Computed values

DFT-r2SCAN gives TlAsO$_2$ [Pbcm] a formation energy of -1.1 eV/atom.

DFT-r2SCAN gives ferroelectric LiNbO$_3$ [R3c] a formation energy of -2.8 eV/atom. In the lab, it shows a formation enthalpy of -2.8299 eV/atom (hexagonal, 298 K).

r²SCAN+rVV10 gives La3TlN [Pm-3m, #221] a formation energy of -1.0 eV/atom.

DFT-HSE06 gives GeSiTe$_3$ [P$\bar{3}$1m] a formation energy of -0.1 eV/atom.

r²SCANh gives PbCu16Hg7Ge8S32 [Cm] a formation energy of -0.4 eV/atom.

DFT-r2SCAN predicts that La$_2$Ni$_3$Zn [R$\bar{3}$m] has a formation energy of -0.2 eV/atom.

r²SCAN+rVV10 predicts that U$_8$PtSb$_8$Te$_7$ [I4mm] has a formation energy of -0.8 eV/atom.

DFT-r2SCAN predicts that CaRhZn$_2$ [Cmcm] has a formation energy of -0.4 eV/atom.

r²SCAN+rVV10 predicts that FeAu3In20Se32 [C2] has a formation energy of -0.6 eV/atom.

DFT-r2SCAN gives rock-salt ScSb [Fm$\bar{3}$m] a formation energy of -1.1 eV/atom. Experiment gives ScSb (Fm-3m) a formation enthalpy of -224 kJ/mol, or -1.161 eV/atom (298 K, direct synthesis calorimetry).

HSEsol predicts that CaSiP$_2$ [P4$_1$2$_1$2] has a formation energy of -0.8 eV/atom.

DFT-r2SCAN gives Mn$_{31}$NbN$_{32}$ [I4/mmm] a formation energy of -0.6 eV/atom.

DFT-r2SCAN gives Ca16PtSi7O32 [P1] a formation energy of -3.1 eV/atom.

DFT-r2SCAN gives La$_2$Cu$_2$Al [Immm] a formation energy of -0.3 eV/atom.

r²SCAN+rVV10 gives Hg$_3$Cd$_8$OsTe$_{12}$ [P1] a formation energy of -0.2 eV/atom.

rev-vdW-DF2 predicts that Zr$_8$Mo$_{15}$TeO$_{64}$ [Cm] has a formation energy of -2.4 eV/atom.

DFT-r2SCAN gives CoPtO$_2$ delafossite a formation energy of -1.1 eV/atom.

DFT-r2SCAN gives BaCaPrBiO6 [P-1] a formation energy of -2.5 eV/atom.

r²SCAN+rVV10 predicts that MnAl$_2$Si [P6$_3$/mmc] has a formation energy of -0.2 eV/atom.

DFT-r2SCAN predicts that Ta2Nb2C3 [R-3m] has a formation energy of -0.7 eV/atom.

DFT-PBEsol gives ZrAu$_3$ [Pmmn] a formation energy of -0.6 eV/atom.

DFT-r2SCAN predicts that ScMoB$_4$ [P6/mmm] has a formation energy of -0.7 eV/atom.

r²SCAN+rVV10 gives Cd3Zn2TeSe4 [Imm2] a formation energy of -0.7 eV/atom.

DFT-r2SCAN predicts that Rb5YO4 [Pbca] has a formation energy of -1.8 eV/atom.